r²SCAN+SOC run on Rh2CuPb in Fm-3m, cubic finished: density of states within about 0.2 eV of the Fermi energy = 0.384 states/eV per atom, Fermi-surface average of vF = 5.182 10⁵ m/s
PBEsol+SOC run on full-Heusler Co2FeSn finished: density of states within about 0.2 eV of the Fermi energy = 1.185 states/eV per atom, maximum local spin moment = 2.900 μ_B, maximum absolute local orbital moment = 0.081 μ_B
r2SCAN run on Ti2CrN in R-3m, rhombohedral finished: density of states within about 0.2 eV of the Fermi energy = 0.732 states/eV per atom, Fermi-surface average of vF = 2.801 10⁵ m/s, spin polarization near EF = -12.45 %, maximum local spin moment = 2.714 μ_B
r2SCAN run on HfCoNiSi3 in R3m, rhombohedral, +0.5% (0001) biaxial strain finished: density of states within about 0.2 eV of the Fermi energy = 0.318 states/eV per atom, strain energy = 0.626 meV/atom, average in-plane stress (σxx + σyy)/2 (tensile > 0) = 1.394 GPa
optB88-vdW run on Al5P2As2Bi in R3m, rhombohedral, -1.5% biaxial strain in (0001), no Poisson relaxation finished: density of states within about 0.2 eV of the Fermi energy = 0.089 states/eV per atom, strain energy = 5.473 meV/atom, average in-plane stress (σxx + σyy)/2 (tensile > 0) = -2.453 GPa
LDA (VWN) run on TaWSe3S in Pm, monoclinic, -0.75% (001) biaxial strain finished: density of states within about 0.2 eV of the Fermi energy = 0.526 states/eV per atom
PBEsol run on Hf2RuRh in Fm-3m, cubic, in the Ti2RuRh lattice finished: density of states within about 0.2 eV of the Fermi energy = 0.612 states/eV per atom, Fermi-surface average of vF = 5.106 10⁵ m/s
r2SCAN run on platinum digermanide in Pnnm, orthorhombic, in the PtSi2 lattice finished: density of states within about 0.2 eV of the Fermi energy = 0.303 states/eV per atom, Drude plasma energy ħω_p averaged over directions = 4.184 eV, ⟨ρλ⟩ (orientational average) = 17.51 10⁻¹⁶ Ω m²
AM05 run on TiTaNbAl in F-43m finished: density of states within about 0.2 eV of the Fermi energy = 0.872 states/eV per atom, Fermi-surface average of vF = 2.992 10⁵ m/s
r2SCAN run on Ca2GeSi in Amm2, orthorhombic finished: density of states within about 0.2 eV of the Fermi energy = 0.376 states/eV per atom, Fermi-surface average of vF = 3.712 10⁵ m/s, Drude plasma energy ħω_p averaged over directions = 2.760 eV, ⟨ρλ⟩ (orientational average) = 31.72 10⁻¹⁶ Ω m²
optB86b-vdW run on RePt3 in I4/mmm, tetragonal finished: density of states within about 0.2 eV of the Fermi energy = 0.685 states/eV per atom, Fermi-surface average of vF = 5.033 10⁵ m/s
LDA run on ZrCo2P2 in P-3m1, trigonal finished: density of states within about 0.2 eV of the Fermi energy = 0.815 states/eV per atom
optB88-vdW run on TaTiSi in I4/mmm, tetragonal finished: density of states within about 0.2 eV of the Fermi energy = 0.608 states/eV per atom
r²SCAN+D3(BJ) run on La2InSi in P4/mmm, tetragonal, in the La2InGa lattice finished: density of states within about 0.2 eV of the Fermi energy = 0.788 states/eV per atom
WC run on Ag in Fm-3m, -1% uniaxial strain along [110] finished: density of states within about 0.2 eV of the Fermi energy = 0.258 states/eV per atom, Fermi-surface average of vF = 14.50 10⁵ m/s, Drude plasma energy ħω_p averaged over directions = 9.319 eV, ⟨ρλ⟩ (orientational average) = 8.364 10⁻¹⁶ Ω m², strain energy = 0.300 meV/atom, uniaxial normal stress (compression negative) = -0.963 GPa; vs measured: unstrained Ag (Fm-3m): plasma energy = 9.01 eV (Drude fit by eye to infrared optical constants)
BEEF-vdW run on TiPdZnIn in F-43m finished: density of states within about 0.2 eV of the Fermi energy = 0.597 states/eV per atom, Fermi-surface average of vF = 3.517 10⁵ m/s